B-Ta2O5 (space group C2/c), N substituting for O (site 1 of 3), 5% N substitution | r2SCAN meta-GGA | length of lattice vector a 12.92 Å | unit cell dimension b 4.875 Å | lattice parameter c 5.545 Å | mean distance between the dopant and its 2 nearest neighbours 1.982 Å | change in average atomic volume 0.781 %
SiC (space group P3m1), P substituting for Si (site 4 of 5), 2.86% P substitution | DFT (PBE) | length of lattice vector a 3.091 Å | lattice parameter c 12.64 Å | mean distance between the dopant and its 4 nearest neighbours 1.831 Å | change in average atomic volume -0.355 %
ordered Al0.75Ga0.25N (space group Pm-3m), C substituting for N (next to 6 Al), site fraction 1/16 | DFT (PBEsol) | length of lattice vector a 4.109 Å | mean distance between the dopant and its 6 nearest neighbours 2.054 Å | change in average atomic volume 1.020 %
Pd2Si (space group P-62m), Ga substituting for Si (site 2 of 2), 16.7% Ga | r2SCAN meta-GGA | length of lattice vector a 6.476 Å | lattice parameter c 3.551 Å | mean distance between the dopant and its 9 nearest neighbours 2.542 Å | change in average atomic volume 1.230 %
BiInSe3 (space group R3m) | PBE+D3(BJ) | length of lattice vector a 4.053 Å | lattice parameter c 27.93 Å | density 7.028 g/cm^3 | average nearest-neighbor distance 2.794 Å | average interlayer distance d 9.311 Å
In3GaSe3S (space group P3m1), Sn substituting for Ga, under -1.6% of biaxial strain in the (0001) plane (on the ordered crystal's own axes), 1 in 4 | PBE+D3(BJ) | length of lattice vector a 3.863 Å | lattice parameter c 16.60 Å | mean distance between the dopant and its 4 nearest neighbours 2.733 Å | change in average atomic volume 0.671 %
Al7P3As4 (space group C2), Ge substituting for Al (site 2 of 4), 1 in 14 | DFT (PBE) | length of lattice vector a 12.65 Å | unit cell dimension b 5.646 Å | lattice parameter c 8.920 Å | mean distance between the dopant and its 4 nearest neighbours 2.516 Å | change in average atomic volume 0.743 %
Td-TaIrTe4 | r2SCAN+D3(BJ) | length of lattice vector a 3.785 Å | unit cell dimension b 12.54 Å | lattice parameter c 13.44 Å | density 9.196 g/cm^3 | average nearest-neighbor distance 2.692 Å | average interlayer distance d 6.722 Å [observed: a = 3.8 Å (orthorhombic, X-ray diffraction, on the paper's own axes)]